According to HSE06@PBE, MgSiO3 (space group C2/m) has a calculated band gap of 6.50 eV. Experimentally, MgSiO3 (enstatite, Pbca) has a band gap of 8.8 eV (300 K, normal-incidence specular reflectance).

According to GGA-PBEsol, the (010) surface of In2GaP2As (space group Imm2) (8.2 Å film) has a calculated band gap of 0.96 eV.

According to WC, the (100) surface of rutile VO2 (space group P42/mnm) (11.3 Å film) has a calculated band gap of 0.00 eV. As measured, bulk VO2 (monoclinic M1, P21/c) has an optical gap of 0.6 eV.

According to PBE0@PBE, a sheet of In2Te5 (space group Cmc21) (2 layers) has a calculated band gap of 2.17 eV.

According to GGA-PBE, a sheet of AgCdSb3 (space group I4mm) (3 layers) has a calculated band gap of 0.00 eV.

According to HSE06@PBE, a (001)-cut slab of ordered Mg0.5Zn0.5O (about 9 Å thick ({100} on the underlying cubic axes)) has a calculated band gap of 2.92 eV.

At the GGA-PBE level, the (010) surface of Ni3In2Sb2 (space group Cm) (6.1 Å film) shows a calculated band gap of 0.00 eV.

According to GGA-PBEsol, the (100) surface of SiHfO4 (space group P4/nbm) (7.5 Å film) has a calculated band gap of 3.97 eV. In the lab, bulk SiHfO4 (amorphous) shows a band gap of 6.0 eV.

At the r²SCAN level, monoclinic ordered Sn0.5Si0.5C (space group Cm) shows a calculated band gap of 2.62 eV.

At the HSE06@PBE level, an ultrathin sheet of monoclinic Hf2ZrS2Se4 (space group Cm) (2 layers) shows a calculated band gap of 1.32 eV.

According to HSE, AgBiMo2O8 (space group I-4) has a calculated band gap of 3.38 eV.

At the HSE06@PBE level, monoclinic In2AlN3 (space group Cm) shows a calculated band gap of 1.58 eV.

At the HSE level, the (001) surface plane of tetragonal CaMoO4 (calcium molybdate) (space group I41/a) (8.3 Å film) shows a calculated band gap of 4.87 eV. In experiments on bulk CaMoO4 (tetragonal scheelite, I41/a), the band gap is 4.5 eV (single crystal, optical absorption).

According to HSE06@PBE, a sheet of Al2SeS (space group R3m) (2 layers) has a calculated band gap of 2.47 eV.

According to r²SCAN, hexagonal Sn3Ge3P5N3 (space group P-6) has a calculated band gap of 0.00 eV.

According to PBE0@PBE, the (11-20) surface plane of trigonal ordered CdSe0.5Te0.5 (space group P3m1) (9.1 Å film) has a calculated band gap of 2.82 eV.

At the HSEsol level, 3C-SiC (space group F-43m) shows a calculated band gap of 2.19 eV. Experiment gives SiC (F-43m) a band gap of 2.2 eV (3C, bulk).

According to HSE03, the (111) surface plane of cubic Cu2O (cuprous oxide) (space group Pn-3m) (7.3 Å film) has a calculated band gap of 1.71 eV. In experiments on bulk Cu2O (cuprite, Pn-3m), the band gap is 2.17 eV.

At the GGA-PBEsol level, a (11-20)-cut slab of GaAl2Sb3 (about 9 Å thick ({110} on the underlying cubic axes), with P for the outermost Sb) shows a calculated band gap of 0.60 eV.

According to GGA-PBEsol, a sheet of GeC (space group P-6m2) (2 layers) has a calculated band gap of 1.65 eV.

According to GGA-PBEsol, monoclinic La2YAlO6 (space group P21) has a calculated band gap of 4.03 eV.

According to GGA-PBEsol, the (010) surface of CeLaAl2Si2 (space group Imm2) (4.3 Å film) has a calculated band gap of 0.00 eV.

According to HSE06@PBE, the (001) surface plane of alpha-PbO2-type germanium dioxide (9.6 Å film) has a calculated band gap of 4.16 eV. As measured, bulk GeO2 (amorphous) has an optical gap of 5.6 eV (absorption edge, fused glass).

At the GGA-PBEsol level, the (10-10) surface of wurtzite MgO (space group P63mc) (8.6 Å film) shows a calculated band gap of 2.86 eV. In the lab, bulk MgO (phase not stated) shows a band gap of 7.8 eV (bulk value, approximate).

According to GGA-PBEsol, the (001) surface plane of MoSi2-type Au2Al (space group I4/mmm) (17.5 Å film) has a calculated band gap of 0.00 eV. Measurements on bulk Au2Al (phase not stated) find a band gap of 0 eV (metallic, no gap).

According to HSE06@PBE, the (0001) surface plane of α-alumina (space group R-3c) (8.7 Å film) has a calculated band gap of 6.37 eV. Experiment gives bulk Al2O3 (R-3c) a band gap of 8.8 eV.

According to HSE06@PBE, the (010) surface plane of orthorhombic PbSnS2 (space group Amm2) (6.1 Å film) has a calculated band gap of 1.35 eV. Experimentally, bulk PbSnS2 (Pnma) has an optical gap of 1.05 eV.

According to r2SCAN+SOC, tetragonal ThSbTe (space group P4/nmm) has a calculated band gap of 0.00 eV.

According to HSE06@PBE, the (10-10) surface of wurtzite ZnSe (space group P63mc) (10.5 Å film) has a calculated band gap of 2.57 eV. In experiments on bulk ZnSe (wurtzite, P63mc), the band gap is 2.8 eV (0 K, direct).

According to GGA-PBEsol, the (11-20) surface plane of hexagonal CaMgSi (calcium magnesium silicide) (space group P-6m2) (11.4 Å film) has a calculated band gap of 0.00 eV. Experimentally, bulk CaMgSi (Pnma) has a band gap of 0.26 eV (photoemission).

According to WC, the (110) surface of Nb2Cr2CN (space group P4mm) (8.6 Å film) has a calculated band gap of 0.00 eV.

At the PBEsol+D3(BJ) level, the (111) surface plane of fluorite cadmium fluoride (12.7 Å film) shows a calculated band gap of 2.89 eV. Experiment gives bulk CdF2 (Fm-3m) an optical gap of 8.0 eV (reflection spectroscopy).